Computed values

| crystal | symmetry | case | theory | remark | result | experimental value |
|---|---|---|---|---|---|---|
| Ti3Co | Immm | - | DFT-r2SCAN | - | mean atomic volume 15 Å³ per atom | - |
| Ca2HfZrP4 | P2/m | on the lattice of Sr2HfZrP4 | DFT-r2SCAN | - | density of electronic states g(E) within roughly 0.2 eV on either side of the Fermi level 0.089 states/eV per atom | - |
| β-TeO3 | - | at 2 GPa | PET-OMAD-S (machine-learned potential) | - | mean atomic volume 12 Å³ per atom | TeO3 (R-3c) at ambient pressure: volume 11.35 Å³/atom (diffraction) |
| Mg5CdO6 | P-6m2 | at the lattice parameters of Mg5ZnO6 | TASK | - | strong-absorption onset (α = 10 μm⁻¹) 6.872 eV; optical reflectivity at a wavelength of 589 nm 5.587 %; refractive index at a wavelength of 589 nm 1.619; Im(ñ) at 589 nm 0.000; refractive index at a wavelength of 193 nm 1.711; Im(ñ) at 193 nm 0.130 | - |
| CsZn4P2As | P4/mmm | - | PBEsol+SOC | doubtful: differences from other cells or methods may come from unequal k-meshes, smearings or other settings | lowest optical-branch frequency at the BZ center (negative for an imaginary mode) 15.49 cm-1 | - |
| NiCu3In2 | P-3m1 | (10-10) biaxial strain, ε = +2.4% | BLYP | - | density of electronic states g(E) within roughly 0.2 eV on either side of the Fermi level 0.355 states/eV per atom; average in-plane stress (tensile positive) 1.571 GPa | - |
| InAsS3Se | P1 | - | DFT-r2SCAN | - | theoretical VBM–CBM gap 1.9 eV | - |
| In4AlGaN4Sb2 | P1 | - | DFT-PBEsol | - | mean atomic volume 18 Å³ per atom | - |
| NbSi4C2Ge3 | Imm2 | - | DFT-PBEsol | - | lowest optical-branch frequency at the BZ center (negative for an imaginary mode) 78.36 cm-1 | - |
| CuCd2GaSe4 | I-4 | - | PET-MAD-S 1.6 (machine-learned potential) | - | lowest optical-branch frequency at the BZ center (negative for an imaginary mode) 49.14 cm-1 | - |
| Pt5ZnSe | P4/mmm | - | DFT-PBEsol | - | mean atomic volume 16 Å³ per atom | - |
| Zr3Se2S | R32 | - | PET-OMAD-S (machine-learned potential) | - | K0 127 GPa | - |
| SrPdCu4 | F-43m | - | DFT-PBEsol | - | K0 106 GPa | - |
| FeTl3 | P42/mnm | - | DFT-r2SCAN | - | density of electronic states g(E) within roughly 0.4 eV on either side of the Fermi level 0.533 states/eV per atom; spin polarization near the Fermi level -15.99 %; largest local spin magnetic moment μ_spin 2.932 Bohr magnetons | - |
| MgZn2Se2Te | Cm | - | SCAN+rVV10 | - | theoretical VBM–CBM gap 0.9 eV | - |
| NaIrSe2 | R-3m | - | DFT-r2SCAN | - | mean atomic volume 20 Å³ per atom | - |